First-principles data

(10-10)-oriented omega-Ti surface, 12.9 Å slab
functional: r2SCAN
computed electronic band gap: 0.0 eV
experiment: bulk Ti (P63/mmc): band gap = 0 eV (a metal, no gap)

SrMg2 Laves phase
functional: WC
computed electronic band gap: 0.0 eV